CuAu-ordered Ga$_{2}$AsP by PBE+D3(BJ) => computed band gap E$_{g}$ 1.1 eV [lab value: GaP0.5As0.5 (alloy, F-43m): band gap = 2.05 eV]
V2SeTe3 (space group P3m1) by rev-vdW-DF2 => computed band gap E$_{g}$ 0.0 eV
CrTaSe$_{4}$, 2D form by PBEsol => computed band gap E$_{g}$ 0.0 eV
cubic STO (space group Pm-3m), at p = 4 GPa by GW (G0W0 from PBE) => computed band gap E$_{g}$ 3.3 eV [lab value: SrTiO3 (Pm-3m) at ambient pressure: band gap = 3.2 eV (bulk)]
tetragonal Pb$_{5}$STe$_{4}$ (space group I4/mmm), ε$_{biax}$ = +2% in the (001) plane, all other strains zero by HSE06 => computed band gap E$_{g}$ 0.9 eV
monoclinic SnGe$_{3}$Se$_{4}$ (space group Cm) by rev-vdW-DF2 => computed band gap E$_{g}$ 0.2 eV
hcp cadmium metal, at p = 4.5 GPa by PBEsol => computed band gap E$_{g}$ 0.0 eV [lab value: Cd (P63/mmc) at ambient pressure: band gap = 0 eV (a metal, no gap)]
zinc-blende SiGe (space group F-43m), -2.25% biaxial strain in the (001) plane, other dimensions held by GW (G0W0 from PBE) => computed band gap E$_{g}$ 0.9 eV [lab value: Si0.5Ge0.5 (alloy, amorphous): optical gap = 1.45 eV (film, hydrogenated a-Si,Ge:H, about 50 at.% Ge, glow discharge, Tauc plot)]
hexagonal tungsten(VI) oxide (space group P6/mmm) by HSE06@PBE => computed band gap E$_{g}$ 2.2 eV [lab value: WO3 (hexagonal, P6/mmm): band gap = 2.74 eV (nanostructure, UV-vis diffuse reflectance)]
MoNbCo6 (space group P4/mmm) by PBE => computed band gap E$_{g}$ 0.0 eV
tetragonal Hf$_{3}$ZrO$_{8}$ (space group P-42m) by PBEsol => computed band gap E$_{g}$ 4.4 eV
rhombohedral La$_{4}$ZrSi$_{2}$O$_{12}$ (space group R-3) by rSCAN => computed band gap E$_{g}$ 4.3 eV
Al3BSb4 (space group R3m) by PBEsol => computed band gap E$_{g}$ 0.0 eV
GaAl2N3 (space group I-4m2) by GW (G0W0 from PBE) => computed band gap E$_{g}$ 4.5 eV [lab value: GaAl2N3 (alloy, P63mc): band gap = 4.87 eV (film, optical transmittance and reflectance)]
rhombohedral CdZnS$_{2}$ (space group R3m), [11-20]–[1-100] shear strain: +3.38% by HSE06@PBE => computed band gap E$_{g}$ 2.1 eV
hexagonal MoSSe (space group P-6m2) by GW (G0W0 from PBEsol) => computed band gap E$_{g}$ 1.0 eV [lab value: MoSSe (P3m1): optical gap = 1.68 eV (film, 1 layer, photoluminescence)]
copper iodide, 2D form by PBEsol+D3 => computed band gap E$_{g}$ 2.5 eV
monoclinic Ge$_{4}$SSe$_{3}$ (space group Pm) by HSE06@PBE => computed band gap E$_{g}$ 1.4 eV [lab value: GeS0.25Se0.75 (alloy, Pnma): band gap = 1.27 eV (nanostructure, diffuse reflectance)]
orthorhombic GeSiO$_{4}$ (space group Cmmm) by HSE06@PBE => computed band gap E$_{g}$ 5.0 eV
monoclinic ScInO$_{3}$ (space group Cm) by HSE06 => computed band gap E$_{g}$ 3.8 eV
hexagonal tungsten carbide, -2% (0001) biaxial strain by r2SCAN => computed band gap E$_{g}$ 0.0 eV [lab value: unstrained WC (P-6m2): band gap = 0 eV (a metal, no gap)]
S (space group P3221) by AM05 (remark: doubtful: it relaxed to a cell whose proportions differ from the given one's by over 8%) => computed band gap E$_{g}$ 2.2 eV [lab value: S (Fddd): band gap = 2.65 eV (direct)]
PbZrTe3 (space group P4mm) by HSE06@PBE => computed band gap E$_{g}$ 0.7 eV
InGaPSb (space group P3m1), at 1.5 GPa by PBEsol => computed band gap E$_{g}$ 0.0 eV